DFT results

Formula  Space group  Case  Method  Mean atomic volume [Å^3/atom]  measured
AuIn2  Fm-3m  biaxial ε∥ = +0.8%, (001) plane  PBE+D3  24.0  unstrained AuIn2 (Fm-3m): volume 22.91 Å³/atom (diffraction)
Zn3Au  Fm-3m  -  PBEsol  14.7  Zn3Au (Pm-3n): volume 15.43 Å³/atom (diffraction)